Calculated properties

crystal & space group & system & functional & remark & cell volume per atom [A^3/atom] & measured \\
\hline
eta-AuSn$_{4}$ & Ccce, no. 68 & - & PET-OMAD-S (machine-learned potential) & - & 24.8 & AuSn4 (Aea2): volume 24.84 Å³/atom (diffraction) \\
W$_{2}$MoO$_{9}$ & Cmmm, no. 65 & +2% biaxial strain in the (010) plane & GGA-PBEsol & - & 15.4 & - \\
delta-niobium nitride & - & - & r²SCAN+rVV10 & - & 11.0 & volume 10.57 Å³/atom (diffraction) \\
Ti$_{3}$Ta$_{3}$Al$_{2}$C$_{4}$ & P3m1, no. 156 & +0.5% biaxial strain in the (10-10) plane & MACE-MPA-0 (machine-learned potential) & - & 12.9 & - \\
Co$_{3}$PtGeSi$_{3}$ & R3, no. 146 & +1.5% biaxial strain in the (11-20) plane & GGA-PBE & - & 12.4 & - \\
ReSSe & R3m, no. 160 & - & PBE+D3(BJ) & - & 17.9 & - \\
TaVSe$_{5}$ & Pm, no. 6 & - & PET-OMAD-S (machine-learned potential) & doubtful: it relaxed to a cell whose proportions differ from the given one's by over 8% & 29.2 & - \\
Cr$_{3}$SiP & P-42$_{1}$m, no. 113 & - & GGA-PBEsol & - & 13.1 & - \\